Computed values

## MgSiO3 perovskite
r2SCAN results
volume: 8.1 Å³/atom
observed: volume = 8.12 Å³/atom (diffraction)

## intermetallic Hf6Co8Be15 [#225]
r2SCAN results
shear modulus: 68 GPa
Young's modulus: 177 GPa

## Al6C3N2(0001) surface [#166]
r2SCAN results
surface energy: 1.17 J/m2

## magnesium vanadium oxide Mg2VO3 [#164], start: r²SCAN
spin-polarised G0W0@r2SCAN (with PBEsol+U's spin-orbit coupling added) results
band gap by G0W0 from r2SCAN with spin-orbit coupling: 2.92 eV
splitting of the conduction edge between the spins by G0W0 from r2SCAN with spin-orbit coupling: 0.00 eV
margin from the conduction edge up to the lowest empty d level by G0W0 from r2SCAN with spin-orbit coupling: 0.98 eV